Simulation summary

compound	symmetry	system	functional	remark	result	experiment
Hf3TiB4	Cmmm	at 6 GPa	SevenNet-l3i5 (machine-learned potential)	-	volume 13.1 Å³ per atom	-
Nd2NiO4	I4/mmm	-	DFT-PBE	not the ground state	volume 12.8 Å³ per atom	volume 12.96 Å³/atom (diffraction)
ScTaN2F2	P-4m2	cell parameters taken from YTaN2F2	DFT-PBE	-	mean distance to the nearest neighbour 2.044 Å; mean distance from the Sc site to its 4 nearest neighbours 2.034 Å	-
La2FeAl8	P4/mmm	-	MACE-MPA-0 (machine-learned potential)	-	elastic constant C44 60.15 GPa	-
GaB5P6	Cm	+0.75% (001) biaxial strain	DFT-PBE	-	calculated smallest direct gap 0.448 eV	-
WMo	R-3m	at 3 GPa	r2SCAN+SOC	doubtful: the k-mesh, or the interpolation on it, may be too coarse	density of states within about 0.2 eV of the Fermi level 0.694 states/eV per atom; mean Fermi velocity 6.753 10⁵ m/s	-
high tridymite (SiO2)	-	+1.6% (10-10) biaxial strain	DFT-r2SCAN	-	calculated smallest direct gap 5.918 eV	unstrained SiO2 (P42/mnm): optical gap 8.75 eV (single crystal, 290 K, optical absorption threshold)
NbTaCo6	P4/mmm	-	SevenNet-l3i5 (machine-learned potential)	-	formation energy -0.22 eV per atom	-
Si3CGe2	Imm2	+2% axial strain in the [010] direction	PW91	-	density of states within about 0.2 eV of the Fermi level 0.085 states/eV per atom	-
CoPtGeSi	Pmm2	-	MS2	doubtful	spin polarisation near the Fermi level -33.89 %	-
MnFe2CoNi8	C2/m	+2% axial strain in the [100] direction	MEAM (force field)	-	volume 11.4 Å³ per atom	-
TiWO2	P-6	-	DFT-PBE	-	formation energy -1.37 eV per atom	-